{"formula": "calcium metavanadate", "sg": "C2/m", "case": "+2.4% equibiaxial strain in (001)", "xc": "r2SCAN", "mean atomic volume [Å³ per atom]": 14.6}
{"formula": "BC8 elemental silicon", "case": "uniaxial strain ∥ [001]: +2.4%", "xc": "WC", "mean atomic volume [Å³ per atom]": 18.4, "lab value": "unstrained Si (Ia-3): volume = 18.26 Å³/atom (diffraction)"}
{"formula": "Br1 Cu2 Ga4 I1 S6", "sg": "P1", "case": "3 GPa", "xc": "CHGNet 0.3.0 (machine-learned potential)", "mean atomic volume [Å³ per atom]": 21.2}
{"formula": "Hf1 W2", "sg": "P63/mmc", "xc": "BEEF-vdW", "mean atomic volume [Å³ per atom]": 18.5, "lab value": "Hf1 W2 (Fd-3m): volume = 18.08 Å³/atom (diffraction)"}